{"formula": "RbSO2F", "sg": "P21/m", "case": "(001) surface, 20.4 Å film", "xc": "PBE0@PBE", "calculated smallest direct gap [eV]": 6.472}
{"formula": "InAl2Y3N6", "sg": "P31m", "case": "N-site O (O_{N}) (next to 1 In and 3 Y), dopant: O, 16.7%", "xc": "DFT-LDA", "remark": "doubtful: the moment doesn't fit the electron count, so bands are partly filled on this k-mesh", "net spin moment of the cell [μB]": 0.632, "largest spin moment on one atom [μB]": 0.083}
{"formula": "BiSbSeTe2", "sg": "C2/m", "xc": "PET-OMat-S+D3(BJ) (machine-learned potential)", "volume [Å³/atom]": 31}
{"formula": "Al2GaAsSb2 (11-20)", "sg": "P3m1", "case": "6.4 Å thick film", "xc": "revPBE", "remark": "doubtful: it includes the strain energy of another functional's geometry", "surface energy [J/m2]": 0.5}
{"formula": "W2NbHfO8", "sg": "Pmmm", "xc": "GGA-PBE", "remark": "doubtful: it includes the strain energy of another functional's geometry", "formation energy [eV/atom]": -2.3}
{"formula": "bcc iron (001)", "sg": "Im-3m", "case": "12.7 Å thick film", "xc": "GGA-PBE", "work function [eV]": 3.9, "expt.": "work function 4.67 eV ((001) face)"}
{"formula": "Ni6FeMn", "sg": "Fm-3m", "case": "neutral antisite Ni on the Fe sublattice (Ni_{Fe}), supercell size: 32 atoms, reference: pure elements", "xc": "GGA-PBEsol", "formation energy [eV]": 0.6}
{"formula": "Ag3Au (11-20)", "sg": "R-3m", "case": "4.3 Å thick film", "xc": "BLYP", "remark": "doubtful: it includes the strain energy of another functional's geometry", "surface energy [J/m2]": 0.6}
{"formula": "ordered Sb2S1.5Te1.5 (010)", "sg": "Cm", "case": "8.2 Å thick film", "xc": "GGA-PBEsol", "ionization potential [eV]": 5.0}
{"formula": "ZnMnS2 (110)", "sg": "P4/mmm", "case": "9.8 Å thick film", "xc": "PET-OMat-S (machine-learned potential)", "surface energy [J/m2]": 0.2}
{"formula": "ZrGeO4", "sg": "Cmmm", "case": "neutral Ge vacancy, 24-atom cell, from the pure elements", "xc": "GGA-PBE", "remark": "doubtful: it includes the strain energy of another functional's geometry", "formation energy [eV]": 9.2}
{"formula": "FeCoAs2", "sg": "Pmn21", "case": "(100) surface, 8.5 Å film", "xc": "GGA-PBE", "remark": "doubtful", "density of states within about 0.2 eV of the Fermi level [states/eV per atom]": 1.030}
{"formula": "AlCuNi", "sg": "P3m1", "case": "Cu-site Cd (Cd_{Cu}), dopant: Cd, 25%", "xc": "MS2", "density of states within about 0.4 eV of the Fermi level [states/eV per atom]": 0.589}
{"formula": "Al5GaAs6", "sg": "P31m", "case": "(10-10) surface, 6.1 Å film", "xc": "r²SCAN+D3(BJ)-ATM", "remark": "doubtful: it includes the strain energy of another functional's geometry", "surface energy [J/m2]": 0.9}
{"formula": "Zr2Al4C5", "sg": "R-3m", "case": "neutral Al monovacancy (V_{Al}) (site 1 of 2), supercell size: 44 atoms, reference: pure elements", "xc": "MACE-MPA-0 (machine-learned potential)", "formation energy [eV]": 4.2}
{"formula": "BiLi2AsO6", "sg": "R3", "case": "neutral antisite Li on the As sublattice (Li_{As}), supercell size: 40 atoms, reference: pure elements", "xc": "MACE-MPA-0 (machine-learned potential)", "formation energy [eV]": 5.5}